DFT results

Calculations on Al2BaO6Ti [No. 123] with MACE-MPA-0+D3(BJ) (machine-learned potential) yield a cell volume per atom of 10.4 Å3/atom.

Calculations on HfS2Se2Sn [No. 156] (under an applied pressure of 4 GPa) with PBE+D3(BJ) (remark: without LO-TO splitting) yield a highest phonon wavenumber at q = 0 (without LO–TO splitting) of 344 1/cm.

Calculations on Ag2I3 [R-3c] (at 3 GPa) with LDA (remark: doubtful: it relaxed to a cell whose proportions differ from the given one's by over 8%) yield a near-Fermi-level density of states (DOS, window half-width ≈ 0.2 eV) of 0.881 states/eV per atom.

Calculations on O2Ti [No. 154] ((0001) in-plane biaxial strain of +0.8%) with GFN1-xTB (tight binding) yield a cell volume per atom of 17.1 Å3/atom. As measured, unstrained O2Ti (P42/mnm) has a volume of 10.41 Å³/atom (diffraction).